First-principles data

Ag2WO4 [Pnnm]; HSE06; computed E_gap: 2.9 eV [measured: Ag2WO4 (Fd-3m): band gap 3.21 eV (powder, diffuse reflectance)]
γ2-Mn5Al8 [R3m]; r2SCAN; computed E_gap: 0.0 eV